Calculated properties

revPBE gives LaMnAu2 in P4/mmm (-1% (001) biaxial strain) a density of states within about 0.2 eV of the Fermi level of 0.626 states/eV per atom, a mean Fermi velocity of 4.598 10⁵ m/s, a spin polarisation near the Fermi level of -15.59 % and a largest spin moment on one atom of 3.915 μB.
rev-vdW-DF2 gives SnReSe4 in P-6m2 a volume of 23 Å³/atom.
DFT-PBE gives ferberite (ferrous tungstate) in P2/c (spin-unpolarized) (remark: doubtful: the average over energy may be far from the value at the Fermi level itself, and can even change the other way) a density of states within about 0.4 eV of the Fermi level of 0.617 states/eV per atom.
DFT (LDA) gives a freestanding sheet of tin(II) oxide (remark: doubtful: the cell may not be fully relaxed) a mean distance to the nearest neighbour of 2.118 Å and a shortest distance from O to its first shell of neighbours of 2.118 Å.
GW (G₀W₀@PBE) predicts that cubic gallium mononitride has a calculated smallest direct gap of 2.505 eV. In the lab, GaN (F-43m) shows a band gap of 3.3 eV (cubic).
DFT-PBEsol gives TiTaGeSi3 in C2 a shortest distance from Ta to its first shell of neighbours of 2.590 Å and a longest distance from Ta to its first shell of neighbours of 2.837 Å.
DFT-PBEsol gives MgCdSn2O6 in R3 ((10-10) biaxial strain, ε∥ = +1.5%, ε⊥ = 0) a mean electron effective mass of 0.22 m_e.
DFT (LDA) predicts that PbGeO2 in Pnma (remark: doubtful: it includes the strain energy of another functional's geometry) has a formation energy of -1.4 eV/atom.
DFT-PBE gives Sb2NAs in P-4m2 a density of 5.528 g/cm³, a mean distance to the nearest neighbour of 2.431 Å, a lattice constant a of 4.217 Å, a lattice constant c of 5.615 Å and a mean distance from the Sb site to its 2 nearest neighbours of 2.293 Å.
PET-MAD-S 1.6 (machine-learned potential) predicts that SnPb2S3 in Immm has a volume of 26 Å³/atom.
DFT-PBE predicts that silicon(IV) oxide in Cm has a lattice constant a of 10.47 Å, a lattice constant b of 15.25 Å, a lattice constant c of 9.028 Å, a density of 1.722 g/cm³, a mean distance to the nearest neighbour of 1.620 Å and a β of the conventional cell of 105.4 °. In the lab, it shows a = 10.33, b = 15.01, c = 8.86 Å (298 K, laboratory powder XRD, on the paper's own axes). In the lab, SiO2 (amorphous, fused quartz fiber) shows a density of 2.2 g/cm³.
r2SCAN+rVV10 gives GeSi2C3 in P3m1 a lattice constant a of 2.805 Å, a lattice constant c of 10.23 Å, a density of 3.925 g/cm³ and a mean distance to the nearest neighbour of 1.810 Å.
HSE06@PBE gives a freestanding sheet of BiSbGa2Te6 (both in-plane lattice constants changed by +1.5%) a calculated smallest direct gap of 1.103 eV.
DFT (LDA) gives NiPt in R-3m (remark: doubtful: it includes the strain energy of another functional's geometry) an energy relative to the P4/mmm structure of 47.46 meV/atom.
rev-vdW-DF2 predicts that CuBiH4 in Cmmm (P = 8 GPa) has a density of states at the Fermi level of 0.204 states/eV per atom.
PET-OMAD-S (machine-learned potential) predicts that ordered Sn1.5Si0.5Pb3 in R3m (remark: without LO-TO splitting) has a highest zone-center phonon frequency of 263 cm-1.
DFT-r2SCAN predicts that zirconium(IV) silicate in P21/c has a mean distance from the Zr site to its 6 nearest neighbours of 2.092 Å.
DFT-r2SCAN gives BaSrRu2O6 in Imm2 a density of states within about 0.4 eV of the Fermi level of 0.282 states/eV per atom, a spin polarisation near the Fermi level of -66.40 % and a largest spin moment on one atom of 1.415 μB.
LAK gives PbHg2SnO5 in P3m1 (remark: doubtful: it includes the strain energy of another functional's geometry) a formation energy of -0.8 eV/atom.
PBE+U predicts that LuGd2Ru4Ge4 in Immm has a volume of 18 Å³/atom.
DFT-r2SCAN gives MgZnHf2O6 in R3 an elastic constant C33 of 239.3 GPa, an elastic constant C44 of 53.21 GPa, a Poisson's ratio (Hill average) of 0.325, a longitudinal speed of sound in a polycrystal of 5.697 km/s, a transverse speed of sound in a polycrystal of 2.900 km/s and an elastic Debye temperature of 428.6 K.
DFT-PBE predicts that ordered Hf0.125Zr0.875N in I4/mmm (+1% uniaxial strain parallel to [100]) has a density of states within about 0.4 eV of the Fermi level of 0.328 states/eV per atom, an energy relative to the unstrained cell of 1.875 meV/atom and a uniaxial stress, positive in tension of 4.987 GPa.
DFT-PBE gives Ni2NBr in P3m1 a volume of 15 Å³/atom.
DFT-PBE predicts that TaNbC in P3m1 (P3m1-ordered, unlike-pair fraction 50%) has a density of states within about 0.4 eV of the Fermi level of 0.375 states/eV per atom and an energy relative to the P3m1 order with 40% unlike pairs of -0.995 meV/atom.